First-principles data

manganese disulphide (MnS2) (P-3m1) | DFT-LDA | formation energy: -0.64 eV/atom; vs lab value: MnS2 (Pa-3): formation enthalpy -223.9 kJ/mol, or -0.7735 eV/atom (298 K)
FeRu6Sb (P4/mmm) | DFT-LDA (remark: doubtful: it includes the strain energy of another functional's geometry) | formation energy: 0.22 eV/atom
MgHgSi2As4 (Fmm2) | GGA-PBEsol | volume per atom: 23.6 A^3/atom
Nb2WReS8 (Amm2) | PET-OMat-S (machine-learned potential) (remark: doubtful: it includes the strain energy of another functional's geometry) | formation energy: -0.84 eV/atom
Ba2Mn3Sb2O2 (I4/mmm) | PBEsol+SOC | DOS within ~0.2 eV of E_F: 0.483 states/eV per atom | highest spin moment of any atom: 3.787 Bohr magnetons | largest orbital moment magnitude on any atom: 0.032 Bohr magnetons; vs lab value: ordered moment 3.617 μB (tetragonal layered 2322-type, single crystal, for Mn, 6 K, single-crystal neutron diffraction)
strontium metaplumbate (SrPbO3) (Imma) | r2SCAN meta-GGA | theoretical density: 7.629 g cm⁻³ | mean distance to the closest neighbouring atom: 2.235 Å | a-axis lattice constant: 5.934 Å | b-axis length: 8.394 Å | unit cell dimension c: 5.993 Å | average distance from the Pb site to its 6 nearest neighbors: 2.173 Å; vs lab value: SrPbO3 (orthorhombic distorted perovskite, Pnma): density 7.79 g/cm³
Ba4Al6O12Te (I-43m), on the lattice of Sr4Al6O12Te | HSE06 hybrid DFT | computed direct gap E_g,dir: 3.992 eV
Li2HgGeS2Se2 (Fmm2), +2% biaxial strain in the (001) plane, other dimensions held | r2SCAN meta-GGA | effective mass of electrons: 0.19 m0
NbCu2Al (Fm-3m) | PET-OMat-S (machine-learned potential) | formation energy: -0.07 eV/atom
C10H7I2NO3S (P-1) | rVV10 | volume per atom: 12.9 A^3/atom
SrCaNI (P63mc) | PET-OMat-S (machine-learned potential) | VRH shear modulus G: 27.50 GPa | VRH Young's modulus: 68.52 GPa | ΔE (vs. R-3m phase): -2.64 meV atom⁻¹ | Poisson's ratio ν_H in the Hill approximation: 0.246 | longitudinal wave velocity of the polycrystalline aggregate: 4.299 km/s | aggregate shear-wave velocity V_S: 2.495 km/s
Sc4Sb3Se (Cmmm), +0.5% biaxial strain in the (001) plane | r2SCAN meta-GGA | DOS within ~0.2 eV of E_F: 0.300 states/eV per atom | strain energy: 0.466 meV atom⁻¹ | mean in-plane normal stress in the tension-positive convention: 0.694 GPa
C6H4BrNO2 (P1), at a pressure of 2 GPa | rVV10 | volume per atom: 10.4 A^3/atom
krypton (Kr) (P63/mmc) | r²SCAN+D4 | computed E_g: 8.07 eV; vs lab value: Kr (solid, Fm-3m): band gap 11.62 eV (4.2 K, exciton absorption series limit)
Ti3Mo4 (I4/mmm), +1.6% biaxial strain in the (001) plane | HSEsol | volume per atom: 15.8 A^3/atom
CaCu2Sn2 (P4/nmm) | revTPSS (remark: doubtful: it includes the strain energy of another functional's geometry) | formation energy: -0.31 eV/atom
Ag7Cu (P4/mmm), +1% biaxial strain in the (110) plane | MACE-MPA-0 (machine-learned potential) | strain energy: 0.769 meV atom⁻¹ | mean in-plane normal stress in the tension-positive convention: 0.686 GPa
NaAgTa2N4 (P1), at a pressure of 2 GPa | r2SCAN meta-GGA | orientationally averaged effective hole mass (harmonic average): 1.349 m0
BaSrHf2O6 (P4/mmm) | MS2 (remark: doubtful) | orientationally averaged effective hole mass (harmonic average): 1.243 m0
Rb3RhO4 (I4/mmm), -1% uniaxial strain parallel to [100] | PBEsol+DMFT (remark: doubtful: the differences between the cells may be largely numerical noise or rounding) | maximum long-time d-shell magnetic moment in the paramagnetic phase: 0.507 Bohr magnetons
Ni2Ga2Se5 (P-3m1) | DFT-LDA | volume per atom: 19.4 A^3/atom
PdPtLiZn (I4/mmm) | r2SCAN meta-GGA (remark: doubtful: two programs disagree under PBEsol) | DOS within ~0.2 eV of E_F: 0.182 states/eV per atom
Co4Fe3Ni (P-4m2), at 3 GPa | r2SCAN meta-GGA | volume per atom: 11.0 A^3/atom
Ba2C2I (C2/c) | optB86b-vdW | DOS within ~0.2 eV of E_F: 0.464 states/eV per atom
Bi4Ta2O11 (P-1) | r2SCAN meta-GGA | volume per atom: 14.6 A^3/atom
Zr6Mo (R-3) | r2SCAN meta-GGA | computed E_g: 0.00 eV
BaFeCoO6 (P312), at a pressure of 1.5 GPa | vdW-DF-cx | highest spin moment of any atom: 2.023 Bohr magnetons
fcc copper, +3% axial strain along [001] at fixed cross-section | DFT-LDA | DOS within ~0.2 eV of E_F: 0.292 states/eV per atom | average v_F: 11.09 10⁵ m/s | strain energy: 6.325 meV atom⁻¹ | uniaxial stress (tension positive): 6.323 GPa
Cs3RbRhO4 (Cm) | M08-HX | magnetization M: 0.33 Bohr magnetons per atom
MnInAl2 (I4/mmm) | HSE06 hybrid DFT (remark: doubtful) | formation energy: 0.05 eV/atom
InAl2As3 (Imm2), -1% uniaxial strain along [001] | GGA-PBEsol (remark: doubtful) | static k value: 13.2
Pb5ZnSe6 (C2/m), +1% uniaxial strain parallel to [001] | r2SCAN meta-GGA | a-axis lattice constant: 18.73 Å | b-axis length: 4.320 Å | unit cell dimension c: 8.727 Å | theoretical density: 7.699 g cm⁻³ | mean distance to the closest neighbouring atom: 2.815 Å | minimum first-shell coordination distance d_min of Zn: 2.447 Å